[r2SCAN+rVV10] Bi6In2Ca5 (space group No. 55): formation energy = -0.78 eV/atom
[DFT (r2SCAN)] AlPtZr (space group No. 189): formation energy = -1.14 eV/atom
[DFT (r2SCAN)] defect chalcopyrite zinc thiogallate: formation energy = -0.89 eV/atom
[DFT (r2SCAN)] Y2Ra2O5 (space group No. 55): formation energy = -3.27 eV/atom
[DFT (PBEsol)] WTa5 (space group No. 12): formation energy = -0.03 eV/atom
[DFT (r2SCAN)] face-centered cubic lithium: formation energy = 0.00 eV/atom
[DFT (r2SCAN)] AsSe2 (space group No. 5): formation energy = -0.10 eV/atom
[r2SCAN+rVV10] CdAg4Ge2S7 (space group No. 9), no spin: formation energy = -0.37 eV/atom
[HSE06+D3] wurtzite MgS (space group P63mc), no spin: formation energy = -1.61 eV/atom [observed: MgS (Fm-3m): formation enthalpy -351.6 kJ/mol, or -1.822 eV/atom (298 K)]
[DFT (r2SCAN)] PtLaSi (space group No. 198): formation energy = -1.25 eV/atom
[DFT (r2SCAN)] AlFeHf (space group No. 38): formation energy = -0.40 eV/atom
[DFT (r2SCAN)] Ba2La2Se5 (space group Pnma): formation energy = -2.33 eV/atom
[DFT (r2SCAN)] Ag6CaSr8 (space group No. 148): formation energy = -0.24 eV/atom
[DFT (r2SCAN)] AgLaSrS3 (space group No. 62): formation energy = -1.91 eV/atom
[DFT (r2SCAN)] WZrLi2O6 (space group No. 146): formation energy = -2.77 eV/atom
[DFT (r2SCAN)] La3SiBr3 (space group I4132): formation energy = -1.73 eV/atom
[DFT (r2SCAN)] U2RuC2 (space group I4/mmm): formation energy = -0.33 eV/atom
[DFT (r2SCAN)] AlLaLi (space group No. 74): formation energy = -0.26 eV/atom
[DFT (r2SCAN)] RhCoTi2 (space group No. 123): formation energy = -0.62 eV/atom
[r2SCAN+rVV10] ordered Sb2Te1.5S1.5 (space group No. 26): formation energy = -0.18 eV/atom
[hybrid DFT (HSE06)] holmium orthoferrite perovskite: formation energy = -2.78 eV/atom [observed: formation enthalpy -1364 kJ/mol (298.15 K, solid-state electrochemical cells and DSC)]
[r2SCAN+rVV10] Sc5AsSe4 (space group No. 71): formation energy = -1.82 eV/atom
[DFT (r2SCAN)] InHgAsSe (space group No. 160): formation energy = -0.35 eV/atom
[DFT (r2SCAN)] PtMg2Sc (space group No. 225): formation energy = -0.54 eV/atom